Computed values

Crystal  Space group  Case  Theory  Result  measured
PS3Zn  #12  freestanding sheet, thickness 1 layer  PBE+D3(BJ)  theoretical band gap 2.28 eV  PS3Zn (C2/m): optical gap 3.3 eV (taking the gap as direct, at room temperature, from a Tauc plot of absorption, on a single crystal)
HgSr  #221  -  r2SCAN+D3(BJ)-ATM  density of states within about 0.4 eV of the Fermi level 0.639 states/eV per atom  -
ordered Ga0.25Al0.75Sb  #1  Sb_Al^0 (site 3 of 3), 32-atom cell, chemical potentials of the pure elements  PBE  formation energy 1.65 eV  -
HfN2W(11-20)  #187  7.3 Å thick  LDA  density of states within about 0.2 eV of the Fermi level 0.294 states/eV per atom  -
rhenium(0001)  #194  6.7 Å thick  WC  surface energy 3.18 J/m²  -
AlBBe  #216  -  PBEsol  formation energy -0.05 eV per atom  -
indium antimonide  -  (100) thin film, thickness ≈ 8 Å  PBE  density of states within about 0.2 eV of the Fermi level 0.468 states/eV per atom  -
NbO5Ta(010)  #8  5.8 Å thick  PBE  surface energy 0.61 J/m²  -